Simulation summary

compound  symmetry  functional  remark  result  experiment
Zr2InC MAX phase  -  SCAN  -  single-crystal elastic constant C33 234 GPa; single-crystal elastic constant C44 79.1 GPa; single-crystal elastic constant C66 99.6 GPa  -
delafossite CuGaO2  R-3m, no. 166  HSEsol  -  calculated smallest direct gap 3.94 eV  CuGaO2 (Pna21): band gap 1.47 eV (powder, diffuse reflectance absorption edge)
orthorhombic BeBr2  Ibam, no. 72  B3LYP  it relaxed far from the starting structure  E_form -1.25 eV/atom  formation enthalpy -356 kJ/mol (298 K)
tetragonal K2Ce(PO4)2  I4_1/amd, no. 141  vdW-DF2  -  unit-cell parameter a 6.991 Å; c-axis length 18.063 Å  a = 7.032, c = 16.68 Å (diffraction)
farringtonite Mg3(PO4)2  P21/c  LAK  -  E_form -2.88 eV/atom  formation enthalpy -3780.7 kJ/mol, or -3.0142 eV/atom (298 K)
orthorhombic Ba4Ru3O10  Cmce, no. 64  revPBE+D3  -  single-crystal elastic constant C33 148 GPa; single-crystal elastic constant C44 46.8 GPa; single-crystal elastic constant C66 38.9 GPa  -
chalcopyrite CuGaS2  -  PBE  -  aggregate shear modulus 36.2 GPa; E (polycrystalline average) 93.6 GPa; aggregate Poisson's ratio 0.293; single-crystal elastic constant C11 105 GPa; single-crystal elastic constant C12 59.9 GPa; single-crystal elastic constant C13 60.7 GPa  -
orthorhombic LuSi  Cmcm, no. 63  vdW-DF3-opt2  -  average volume per atom 19.7 Å^3/atom  -
bcc K  -  LDA  -  average volume per atom 64.1 Å^3/atom  volume 71.77 Å³/atom (66 K, diffraction)
Rb2Zn3(SeO3)4  P21/c  PBEsol  -  calculated electronic band gap 4.11 eV  -
monoclinic Sm2O3  C2/m, no. 12  BEEF-vdW  -  E_form -3.44 eV/atom  formation enthalpy -1815.4 kJ/mol (B-type monoclinic)
orthorhombic RbCu2VS4  Ama2, no. 40  rev-vdW-DF2  -  E_form -0.88 eV/atom  -
GdN  Fm-3m  revPBE  -  unit-cell parameter a 5.013 Å  a = 4.98 Å
orthorhombic InBr  Cmcm, no. 63  vdW-DF3-opt2  -  E_form -0.70 eV/atom  formation enthalpy -175.3 kJ/mol (298 K)
C15 LaRu2  Fd-3m  r2SCAN+D3  -  total magnetic moment per atom 0.10 μB/atom  -
zinc-blende InAs  F-43m, no. 216  optB86b-vdW  -  aggregate shear modulus 25.1 GPa; E (polycrystalline average) 64.9 GPa; aggregate Poisson's ratio 0.293; single-crystal elastic constant C11 73.8 GPa; single-crystal elastic constant C12 41.5 GPa; single-crystal elastic constant C13 41.5 GPa  shear modulus 31.4 GPa (zincblende, isotropic polycrystal average), Young's modulus 76 GPa (polycrystal), Poisson's ratio 0.3, C11 83.29 GPa (zincblende, 298 K, n-type, ultrasound), C12 45.4 GPa (cubic, single crystal, 298 K)